Q: What does AM05 give for FIN2Sr4 [R-3m] (remark: doubtful)?
A: The hole conductivity effective mass (directional harmonic mean) is 2.786 m_e.

Task: estimate the LDA result for brownmillerite Ba2In2O5 (remark: doubtful).
Answer: hole conductivity effective mass (directional harmonic mean) 0.704 m_e

Q: What does HSE06 give for Bi2O6W [Aea2] (-4.5% biaxial strain in the (001) plane) (remark: doubtful)?
A: The hole conductivity effective mass (directional harmonic mean) is 2.892 m_e.

Task: estimate the PBEsol result for ClNaO2 [Cmcm].
Answer: hole conductivity effective mass (directional harmonic mean) 2.051 m_e, GH 9.66 GPa, VRH-averaged elastic modulus E 25.26 GPa, Poisson's ratio (Voigt–Reuss–Hill average) 0.308 and polycrystalline longitudinal elastic wave velocity vl 3.709 km/s

Task: estimate the PBEsol result for Ba4ClSbTe2 [I4/mmm].
Answer: hole conductivity effective mass (directional harmonic mean) 0.292 m_e, GH 16.69 GPa, VRH-averaged elastic modulus E 41.95 GPa, elastic tensor component C11 75.97 GPa and elastic tensor component C12 7.77 GPa

Q: What does BEEF-vdW give for OPoSr2 [P4/nmm]?
A: The hole conductivity effective mass (directional harmonic mean) is 0.637 m_e, the GH is 17.95 GPa, the VRH-averaged elastic modulus E is 46.49 GPa, the elastic tensor component C11 is 62.74 GPa and the elastic tensor component C12 is 51.47 GPa.

Q: What does PBEsol give for Cs2F6LiRh [Fm-3m] (remark: doubtful)?
A: The hole conductivity effective mass (directional harmonic mean) is 8.190 m_e.

Q: What does r²SCAN+D3(BJ) give for C10H6Cl2N2S2 [P-1] (remark: doubtful)?
A: The hole conductivity effective mass (directional harmonic mean) is 5.971 m_e.

Q: What does SCAN+rVV10 give for O4VY [I41/amd]?
A: The hole conductivity effective mass (directional harmonic mean) is 4.310 m_e.

Task: estimate the vdW-DF3-opt2 result for C2N2 [Pbca].
Answer: hole conductivity effective mass (directional harmonic mean) 3.422 m_e

Q: What does HSE06+D3 give for Cl6IN [P-421m] (remark: doubtful)?
A: The hole conductivity effective mass (directional harmonic mean) is 4.603 m_e.

Task: estimate the GLLB-SC result for CSe2 [Pbcn] (remark: doubtful).
Answer: hole conductivity effective mass (directional harmonic mean) 1.087 m_e

Task: estimate the r²SCAN+D3(BJ)-ATM result for C7H5Br2NO2 [P-1].
Answer: hole conductivity effective mass (directional harmonic mean) 2.851 m_e

Q: What does PBEsol give for BiS2 [C2/m]?
A: The hole conductivity effective mass (directional harmonic mean) is 0.298 m_e.

Task: estimate the GLLB-SC result for CH3Cl3Sn [Pnma].
Answer: hole conductivity effective mass (directional harmonic mean) 1.565 m_e

Q: What does r²SCAN give for tetragonal SrHfO3 [I4/mcm] (+0.75% uniaxial strain along [110]) (remark: doubtful)?
A: The hole conductivity effective mass (directional harmonic mean) is 2.170 m_e.

Q: What does LDA give for C18H10Cl2 [P-1]?
A: The hole conductivity effective mass (directional harmonic mean) is 3.301 m_e.

Task: estimate the PBEsol result for ordered Cd0.25Zn0.75S0.75Se0.25 [Cm].
Answer: hole conductivity effective mass (directional harmonic mean) 0.370 m_e, GH 26.42 GPa, VRH-averaged elastic modulus E 70.30 GPa, Poisson's ratio (Voigt–Reuss–Hill average) 0.331 and polycrystalline longitudinal elastic wave velocity vl 4.712 km/s

Q: What does r²SCAN give for RaTiF6 [R-3m]?
A: The hole conductivity effective mass (directional harmonic mean) is 3.403 m_e.

Q: What does rVV10 give for C12H12Cl4N2Ni [P-1] (remark: doubtful)?
A: The hole conductivity effective mass (directional harmonic mean) is 3.545 m_e.

Task: estimate the HSE03 result for a freestanding sheet of FIPb (remark: doubtful).
Answer: hole conductivity effective mass (directional harmonic mean) 0.480 m_e

Q: What does r²SCAN+D3(BJ) give for ZrS3 [P21/m] (+6.75% shear strain between [001] and [010]) (remark: doubtful)?
A: The hole conductivity effective mass (directional harmonic mean) is 1.099 m_e.
In experiments on unstrained ZrS3 (P21/m), the hole mass is 0.87 m_e (along b, nano-ARPES).

Q: What does LMBJ give for ordered Al0.5In0.5SiTe3 [P312] (remark: doubtful)?
A: The hole conductivity effective mass (directional harmonic mean) is 0.674 m_e.

Q: What does mBJ give for Al4AsGa2P5 [Cm] (+1% biaxial strain in the (001) plane)?
A: The hole conductivity effective mass (directional harmonic mean) is 0.372 m_e.

Q: What does MS2 give for ordered Na0.5Li0.5ScS2 [P3m1] (-4.5% biaxial strain in the (0001) plane)?
A: The hole conductivity effective mass (directional harmonic mean) is 0.506 m_e.

Q: What does LDA give for BrCl2Rb [R-3m] (+1% biaxial strain in the (0001) plane)?
A: The hole conductivity effective mass (directional harmonic mean) is 2.232 m_e, the E(ε) − E(0) is 0.888 meV atom⁻¹ and the average in-plane stress (tensile positive) is 0.507 GPa.

Task: estimate the rVV10 result for C7H7ClO4 [P-1] (+4.5% biaxial strain in the (010) plane) (remark: doubtful).
Answer: hole conductivity effective mass (directional harmonic mean) 4.624 m_e

Task: estimate the SCAN+rVV10 result for Pb4SnSeTe4 [I4/mmm].
Answer: hole conductivity effective mass (directional harmonic mean) 0.085 m_e

Task: estimate the mBJ result for MgHg2Zn3Se6 [Cm].
Answer: hole conductivity effective mass (directional harmonic mean) 0.467 m_e

Q: What does rVV10 give for Pb2H2Cl4 [P21/c]?
A: The hole conductivity effective mass (directional harmonic mean) is 1.160 m_e, the GH is 5.28 GPa, the VRH-averaged elastic modulus E is 14.13 GPa and the Poisson's ratio (Voigt–Reuss–Hill average) is 0.338.

Q: What does PBEsol give for Ag3Ga2ScSe6 [I-4]?
A: The hole conductivity effective mass (directional harmonic mean) is 1.660 m_e.

Task: estimate the rVV10 result for Cl2Xe [I4/mmm] (remark: doubtful).
Answer: hole conductivity effective mass (directional harmonic mean) 7.404 m_e